First-principles data

Q: What does GGA-PBEsol give for Ga5Sb2AsS3 in Pmm2?
A: The K0 is 38 GPa.

Q: What does AM05 give for Ti6Ge2Si in P-62m?
A: The density of states within about 0.2 eV of the Fermi energy is 0.568 states/eV per atom.

Q: What does HSE give for NiFeF6 in R-3 (lattice fixed to that of FePdF6) (remark: doubtful: the cells may be in different spin or electronic states, so their differences needn't come from the stated change)?
A: The net magnetization is 0.75 μB per atom.

Q: What does HSE give for Cr2Ti2HfN5 in R3m (R3m-type order, 20% pairs of dissimilar atoms)?
A: The computed bandgap energy is 0.00 eV.

Task: estimate the r²SCAN result for YLaRb2O4 in P2/m.
Answer: lattice parameter a 6.259 angstrom, unit cell dimension b 3.606 angstrom, cell length c 6.852 angstrom, crystallographic density Dx 5.215 g/cc, nearest-neighbor distance averaged over all atoms 2.497 angstrom and β (conventional cell) 107.7 °

In experiments on C36H30N4 (P-1) at ambient pressure, the volume is 10.29 Å³/atom (296 K, diffraction).
Task: estimate the HSE06+D3(BJ) result for C36H30N4 in P-1 (at a pressure of 2 GPa).
Answer: volume per atom 8.5 A^3/atom

Task: estimate the HISS result for AuPdPt2Mg4 in R-3m.
Answer: computed bandgap energy 0.00 eV

Q: What does HSE give for Mg2NbZr3C2 in P3m1?
A: The K0 is 103 GPa.